r2SCAN+rVV10 run on FrPu2Cl6 (C2/m) finished: V/N = 37.6 Å3/atom
r2SCAN run on monoclinic Ca4CuAg (No. 15) finished: V/N = 30.6 Å3/atom
r2SCAN run on monoclinic Na3MnSc2Se6 (No. 12) finished: V/N = 22.5 Å3/atom
r2SCAN run on Hf3Zr3CoAs2 (P-62m) finished: V/N = 19.0 Å3/atom
r2SCAN+rVV10 run on orthorhombic Fr3IF2 (No. 71) finished: V/N = 38.9 Å3/atom
r2SCAN run on SrZnP2 (Pnma) finished: V/N = 21.1 Å3/atom
r2SCAN run on tetragonal Mg4IrPd3 (No. 123) finished: V/N = 15.4 Å3/atom
r2SCAN+rVV10 run on C12H13F3N2O5 (P1) finished: V/N = 9.0 Å3/atom; vs measured: volume = 9.79 Å³/atom (293 K, diffraction)
r2SCAN run on tetragonal Sc5MnCu4 (No. 123) finished: V/N = 17.4 Å3/atom
r2SCAN run on tetragonal Sc3Ga2 (No. 127) finished: V/N = 20.6 Å3/atom; vs measured: Sc3Ga2 (I4/mcm): volume = 20.35 Å³/atom (diffraction)
r2SCAN+U+rVV10 run on rhombohedral Li2TlMnBr6 (No. 148) finished: V/N = 27.9 Å3/atom
r2SCAN run on Mg3Pd2Zn (P4/mmm) finished: V/N = 16.2 Å3/atom
r2SCAN+rVV10 run on orthorhombic NaCeCuTe3 (No. 63) finished: V/N = 29.2 Å3/atom
r2SCAN run on monoclinic FeNiIr2 (No. 12) finished: V/N = 13.0 Å3/atom
r2SCAN run on tetragonal HfCo2Cu (No. 123) finished: V/N = 12.8 Å3/atom
r2SCAN+rVV10 run on triclinic C16H10BrNO2 (No. 2) finished: V/N = 10.7 Å3/atom